Computed values

Formula & Space group & Case & Theory & Calculated lowest direct band-gap energy E_dir [eV] & experiment \\
\hline
monoclinic SrAgO2 & No. 12 & +2.4% uniaxial strain along [001], other dimensions held & r2SCAN+D3(BJ) & 0.974 & - \\
tetragonal zinc silicon nitride (ZnSiN2) & No. 122 & - & GLLB-SC & 5.193 & - \\
tetragonal silver aluminium telluride (AgAlTe2) & No. 122 & +1.6% biaxial strain in the (110) plane, other dimensions held & PBEsol & 0.980 & unstrained AgAlTe2 (I-42d): band gap 2.27 eV (300 K, room-temperature measurement quoted from Tell et al.) \\
monoclinic AlBN2 & No. 6 & - & HSE06 & 4.472 & - \\
gamma-phosphorus(V) nitride & - & -3% uniaxial strain along [100] & r2SCAN & 3.963 & - \\
trigonal SrZn2As2 & No. 164 & - & PBEsol & 0.304 & - \\
monoclinic CuNbO3 & No. 12 & +2.4% biaxial strain in the (001) plane, other dimensions held & DD-r2SCANH & 2.425 & unstrained CuNbO3 (C2/m): smallest direct gap 2.09 eV (powder, diffuse reflectance) \\
monoclinic elemental selenium (Se) & No. 15 & - & OFR2 & 0.318 & Se (P3221): smallest direct gap 1.95 eV (at an unstated temperature) \\
wurtzite InAs & P63mc & -4.5% biaxial strain in the (0001) plane, other dimensions held & r2SCAN & 0.389 & InAs (wurtzite, P63mc): band gap 0.44 eV (nanostructure, 300 K, polarized photocurrent spectroscopy) \\
trigonal In5AlAs3P3 & No. 156 & - & r2SCAN+rVV10 & 0.758 & - \\
orthorhombic diboron trisulfide (B2S3) & No. 36 & +0.5% uniaxial strain along [100] & HSE12s & 3.162 & - \\
rhombohedral Ga3AlN3P & No. 160 & - & HSE06 & 0.953 & - \\